Simulation summary

formula  space group  system  functional  remark  result  measured
NiCu₉  Cm  uniaxial strain ∥ [001]: -3%  r2SCAN  -  volume 11 Å³ per atom  -
LuFeGe₂  Cmcm  ε_biax = -1.5% in the (001) plane  r2SCAN  -  longest distance from Lu to its first shell of neighbours 3.485 Å; strain normal to the (001) plane 2.266 %  -
Zr₄PdNi  I422  -  optB88-vdW  -  volume 19 Å³ per atom  -
MoFeIr2  Pmmm  -  rSCAN  not the ground state; doubtful: it includes the strain energy of another functional's geometry  formation energy -0.2 eV per atom  -
cubic antiperovskite Sr3SiO  Pm-3m  -  r2SCAN  -  formation energy -1.5 eV per atom  -
Sr₃CoZnO₆  R3̄c  magnetic moments reversed on every other (0001) plane  r2SCAN  -  magnetic moment 0.0 μB per atom  -
rock-salt LaN  -  -  PBEsol  -  bulk modulus 129 GPa  bulk modulus = 135.5 GPa (powder, high-pressure XRD)
Fe₇Pt  Pmmm  -  PBEsol  -  formation energy 0.0 eV per atom  -